{"formula": "ZrOS (zirconium oxide sulfide)", "sg": "R-3m", "xc": "a learned potential, on a structure that the potential relaxed and DFT didn't", "MLIP-relaxed volume (no DFT relaxation) [Å^3/atom]": 17.22, "ΔEf with both energy and relaxation from an ML potential instead of DFT [eV/atom]": -2.527, "ML-potential decomposition energy (negative if stable, structure relaxed by the potential and not by DFT) [meV atom⁻¹]": 302, "measured": "ZrOS (P213): volume 15.40 Å³/atom (diffraction)"}
{"formula": "KNa2B3O6", "sg": "P-1", "xc": "r2SCAN, of the electrons alone, at long wavelengths", "refr. index": 1.521, "optical birefringence": 0.098}
{"formula": "K2TiO2F2", "sg": "Fmm2", "xc": "r2SCAN+rVV10", "frequency of the softest optical mode at the Brillouin-zone center [cm⁻¹]": 139, "wavenumber of the highest vibrational mode at the Brillouin zone center with TO–LO splitting [cm⁻¹]": 784}
{"formula": "KPd3HgSe2", "sg": "R-3m", "xc": "phonons alone in PBEsol, at 300 K", "300 K mean free path of conduction electrons [nm]": 21.5}
{"formula": "YCrS3", "sg": "Pnma", "xc": "HSE06", "theoretical smallest direct band-gap energy Eg,dir [eV]": 1.15}
{"formula": "FePdP6", "sg": "C2/m", "xc": "r2SCAN", "magnetic moment [μB per atom]": 0.00}
{"formula": "CuPtO2", "sg": "Pmmm", "xc": "r2SCAN", "highest magnetic moment on any atom [Bohr magnetons]": 0.41, "saturation magnetic polarisation Js [T]": 0.00, "abs(P(EF)) [%]": 0.0, "energy of the lowest non-ferromagnetic order relative to the ferromagnetic state [meV per magnetic atom]": -14}
{"formula": "Li7NbO4F4", "sg": "Fmm2", "xc": "HSE06", "formation enthalpy [eV/atom]": -2.75}
{"formula": "Li2PtH2", "sg": "I4/mmm", "xc": "r2SCAN", "ρ(300 K) [micro-ohm cm]": 5.0}
{"formula": "Ga7Al", "sg": "Pm", "xc": "r2SCAN+rVV10", "density ρ [g/cc]": 5.62, "energy relative to competing phases [meV atom⁻¹]": 16, "cohesive energy per atom [eV/atom]": 3.10, "DOS at the Fermi level [per eV per atom]": 0.14}
{"formula": "Pt7Sn3Se12", "sg": "Pm", "xc": "r2SCAN", "theoretical band-gap energy [eV]": 0.71}
{"formula": "CsTa2HO5", "sg": "I41md", "xc": "r2SCAN", "formation enthalpy [eV/atom]": -2.59}
{"formula": "LiPdH2", "sg": "P63/mmc", "xc": "r2SCAN", "formation enthalpy [eV/atom]": -0.23}
{"formula": "BiTeCl", "sg": "P21/m", "xc": "r2SCAN+rVV10", "mean atomic volume [Å^3/atom]": 33.8}
{"formula": "CsIO3 (caesium iodate)", "sg": "R3m", "xc": "r2SCAN", "high-frequency dielectric constant ε∞": 3.19, "frequency of the softest optical mode at the Brillouin-zone center [cm⁻¹]": 78, "wavenumber of the highest vibrational mode at the Brillouin zone center with TO–LO splitting [cm⁻¹]": 807, "average frequency of the IR-active modes [cm⁻¹]": 99}
{"formula": "La4H9", "sg": "P4/mmm", "case": "wavelength: 633, thickness: 10", "xc": "r2SCAN+rVV10, from the optical spectrum", "intraband plasma energy ħω_p [eV]": 2.81}
{"formula": "cubic perovskite lanthanum gallium oxide", "xc": "HSE06", "formation enthalpy [eV/atom]": -2.75}
{"formula": "CuMgAsSe4", "sg": "I-4", "xc": "HSE06", "theoretical band-gap energy [eV]": 1.39}
{"formula": "RaCaH3", "sg": "Pm-3m", "xc": "r2SCAN", "highest zone-centre vibrational wavenumber excluding the longitudinal-optical (LO) shift [cm⁻¹]": 1159, "lowest optic-mode frequency ω_opt,min [cm⁻¹]": 95, "frequency of H vibrating in phase with its periodic images [cm⁻¹]": 722}
{"formula": "RhTeCl", "sg": "C2/m", "xc": "r2SCAN+D4", "magnetic moment [μB per atom]": 0.00}
{"formula": "LiOCN (lithium cyanate)", "sg": "R3m", "xc": "rev-vdW-DF2", "mean atomic volume [Å^3/atom]": 10.8}
{"formula": "CrP2 (chromium diphosphide)", "sg": "Pnnm", "xc": "r2SCAN+rVV10", "mean atomic volume [Å^3/atom]": 15.0}
{"formula": "Rh5GaSn2", "sg": "I4/mcm", "case": "spin-unpolarized", "xc": "r2SCAN", "mean atomic volume [Å^3/atom]": 15.6}
{"formula": "ThW2O8 (thorium(IV) tungstate)", "sg": "I4/m", "xc": "r2SCAN", "formation enthalpy [eV/atom]": -2.81, "measured": "ThW2O8 (phase not stated): formation enthalpy -710.8 kcal/mol"}